{"compound": "ScFeB4", "space_group": "Pbam", "method": "PBE", "lattice parameter a [Å]": 5.766, "unit cell dimension b [Å]": 11.14, "c lattice constant [Å]": 3.227}
{"compound": "RhLaAs", "space_group": "I4_1md", "method": "PET-OMat-S (machine-learned potential)", "V/N [Å3/atom]": 22.3, "measured": "volume 21.84 Å³/atom (diffraction)"}
{"compound": "Zn3S2Se", "space_group": "P3m1", "system": "-4.5% biaxial strain in the (0001) plane", "method": "HSE06", "computed lowest direct band-gap energy E_dir [eV]": 2.563}
{"compound": "InMg5", "space_group": "P-62m", "system": "+0.8% biaxial strain in the (0001) plane", "method": "r2SCAN", "remark": "doubtful", "electronic DOS in a window of about ±0.2 eV centered on the Fermi energy [states/eV per atom]": 0.414}
{"compound": "Ru4SiPd", "space_group": "P-6m2", "method": "PBE", "remark": "doubtful", "electronic DOS in a window of about ±0.2 eV centered on the Fermi energy [states/eV per atom]": 1.194}
{"compound": "GeSi3", "space_group": "R3m", "system": "-1.5% biaxial strain in the (0001) plane", "method": "SevenNet-l3i5 (machine-learned potential)", "strain energy [meV/atom]": 5.290, "mean biaxial stress (tension positive) [GPa]": -2.703}
{"compound": "GeSi2O6", "space_group": "C2", "method": "SevenNet-l3i5 (machine-learned potential)", "V/N [Å3/atom]": 13.7}
{"compound": "CuPb2O2Cl2", "space_group": "I4/mmm", "method": "rev-vdW-DF2", "V/N [Å3/atom]": 18.2}
{"compound": "ordered Sn1.5Si0.5Pb", "space_group": "Cm", "method": "r2SCAN", "electronic DOS in a window of about ±0.2 eV centered on the Fermi energy [states/eV per atom]": 0.125}
{"compound": "VTi4N5", "space_group": "R-3m", "method": "PBEsol", "computed bandgap [eV]": 0.00}
{"compound": "ordered Ga0.75Al0.25N", "space_group": "P3m1", "method": "PET-OMAD-S (machine-learned potential)", "ΔEf [eV atom⁻¹]": -0.83}
{"compound": "AlInSc5N7", "space_group": "Cm", "method": "r2SCAN", "ΔEf [eV atom⁻¹]": -1.72}
{"compound": "GaTi2Si", "space_group": "P6_3/mmc", "method": "PBE", "V/N [Å3/atom]": 17.4}
{"compound": "Mn3Cu3PSb2", "space_group": "P3m1", "method": "PBEsol", "computed bandgap [eV]": 0.00}
{"compound": "Cu2CsBr3", "space_group": "Cmcm", "system": "at 2 GPa", "method": "vdW-DF2", "V/N [Å3/atom]": 29.7, "measured": "Cu2CsBr3 (Cmcm) at ambient pressure: volume 29.52 Å³/atom (diffraction)"}
{"compound": "ordered Zr0.75Ti0.25O2", "space_group": "I-42m", "system": "+2% biaxial strain in the (001) plane", "method": "LAK", "computed bandgap [eV]": 3.80}
{"compound": "GeTiO4", "space_group": "Cmmm", "method": "PBEsol", "computed lowest direct band-gap energy E_dir [eV]": 1.214}
{"compound": "NiAs-type MnSe", "space_group": "P63/mmc", "method": "PBE", "theoretical density [g/cc]": 5.799, "nearest-neighbor distance averaged over all atoms [Å]": 2.676, "lattice parameter a [Å]": 3.786, "c lattice constant [Å]": 6.178, "average distance from the Se site to its 6 nearest neighbors [Å]": 2.676, "measured": "a = 3.87, c = 6.3 Å (NiAs type, powder, 4.2 K, neutron diffraction); MnSe (Fm-3m): density 5.59 g/cm³"}
{"compound": "Ga8Zr", "space_group": "I4/mmm", "method": "PBE", "ΔEf [eV atom⁻¹]": -0.09}
{"compound": "GaY2P3", "space_group": "P-6m2", "method": "LDA", "V/N [Å3/atom]": 20.2}
{"compound": "chalcopyrite AlCuS2", "system": "+2% uniaxial strain along [001]", "method": "LDA", "strain energy [meV/atom]": 1.418, "uniaxial stress σ (positive in tension) [GPa]": 1.309}
{"compound": "Ru5GeSi2", "space_group": "P2/m", "system": "-3% biaxial strain in the (100) plane", "method": "PBE", "computed bandgap [eV]": 0.00}
{"compound": "Sc2GaP3", "space_group": "P-6m2", "method": "PBEsol", "electronic DOS in a window of about ±0.2 eV centered on the Fermi energy [states/eV per atom]": 0.239}
{"compound": "Sn3SiC4", "space_group": "P-43m", "system": "-0.75% biaxial strain in the (001) plane", "method": "HSE06@PBE", "computed bandgap [eV]": 2.33}
{"compound": "ordered Ge1.5Si1.5N4", "space_group": "R3", "system": "+4.5% shear strain between [0001] and [11-20]", "method": "RPBE", "conduction-band effective mass [m_e]": 0.36}
{"compound": "ZrNiTlF7", "space_group": "Cmcm", "method": "r2SCAN", "total magnetic moment per atom [μB/atom]": 0.20}
{"compound": "MoCrO6", "space_group": "Pmm2", "method": "PBE", "electronic DOS in a window of about ±0.2 eV centered on the Fermi energy [states/eV per atom]": 0.179}
{"compound": "ordered Cd0.5Hg0.5S", "space_group": "P-4m2", "method": "HSE06@PBE", "computed lowest direct band-gap energy E_dir [eV]": 1.187}
{"compound": "skutterudite IrSb3", "system": "-1.6% uniaxial strain along [111]", "method": "SevenNet-0 (machine-learned potential)", "remark": "without LO-TO splitting", "highest optical phonon frequency at Γ [1/cm]": 178}
{"compound": "ordered In0.75Ga0.25S", "space_group": "I-42m", "method": "PBEsol", "ΔEf [eV atom⁻¹]": -0.49}
{"compound": "ordered In0.25Ga0.25Al0.5N", "space_group": "Cm", "system": "+1% biaxial strain in the (001) plane", "method": "PBE", "V/N [Å3/atom]": 12.5}
{"compound": "hexagonal close-packed Os", "method": "PBE", "lattice parameter a [Å]": 2.754, "c lattice constant [Å]": 4.347, "theoretical density [g/cc]": 22.13, "nearest-neighbor distance averaged over all atoms [Å]": 2.693, "d_min(Os–first shell) [Å]": 2.693, "maximum first-shell bond length around osmium [Å]": 2.754, "measured": "a = 2.733, c = 4.319 Å (hcp, 298 K), density 22.5 g/cm³ (hexagonal)"}